Computed values

Formula; Space group; System; Functional; Remark; Highest-frequency Γ mode without LO–TO splitting [1/cm]; experimental value
rutile germanium oxide; P4_2/mnm; at a pressure of 12 GPa; PET-OMAD-S (machine-learned potential); without LO-TO splitting; 869; GeO2 (rutile, P42/mnm) at ambient pressure: highest zone-centre phonon 870 cm⁻¹ (single crystal, nonpolarized backscattering Raman)
tetragonal Al3PSb2; I-4m2; -; DFT (PBEsol); without LO-TO splitting; 381; -
B2 ZrRu; Pm-3m; biaxial ε∥ = -1.5%, (001) plane; PET-MAD-S 1.6 (machine-learned potential); without LO-TO splitting; 179; -
CaF2-type cobalt disilicide; -; -; vdW-DF-cx; without LO-TO splitting; 352; -
anatase-type SnO2; I41/amd; -; DFT (PBEsol); without LO-TO splitting; 724; SnO2 (P42/mnm): highest zone-centre phonon 781 cm⁻¹ (Raman)
NbRuNiAl; P4mm; -; MACE-MPA-0 (machine-learned potential); without LO-TO splitting; 284; -
RhIrAl2; P4/mmm; -; DFT (PBE); without LO-TO splitting; 409; -
hexagonal zinc telluride; P6_3mc; -; DFT (PBEsol); without LO-TO splitting; 184; ZnTe (zinc blende, F-43m): highest zone-centre phonon 177 cm⁻¹ (single crystal, 300 K, off-resonance Raman)
frankdicksonite (barium difluoride); -; -; PBEsol+D3; without LO-TO splitting; 249; highest zone-centre phonon 240.9 cm⁻¹ (fluorite, single crystal, 300 K, Raman spectroscopy)
C; Fd-3m; -; r2SCAN meta-GGA; without LO-TO splitting; 1325; highest zone-centre phonon 1332 cm⁻¹ (diamond, single crystal, T2g, Raman)
Ti2Cd; I4/mmm; -; PET-OMAD-S (machine-learned potential); without LO-TO splitting; 286; -
rhombohedral cadmium(II) chloride; R-3m; biaxial ε∥ = +2.4%, (0001) plane; PBE+D3(BJ); without LO-TO splitting; 219; -
trigonal InGaN2; P3m1; -; PET-OMAD-S (machine-learned potential); without LO-TO splitting; 640; -
tetragonal AgPN2; I-42d; -; PET-MAD-S 1.6 (machine-learned potential); without LO-TO splitting; 1068; -
tetragonal calcium acetylide; I4/mmm; biaxial ε∥ = +1.6%, (100) plane; r2SCAN meta-GGA; without LO-TO splitting; 1895; unstrained CaC2 (I4/mmm): highest zone-centre phonon 1864 cm⁻¹ (powder, Raman at room temperature)
rock salt strontium sulphide; -; at a pressure of 4 GPa; DFT (PBEsol); without LO-TO splitting; 212; SrS (Fm-3m) at ambient pressure: zone-centre TO phonon 185 cm⁻¹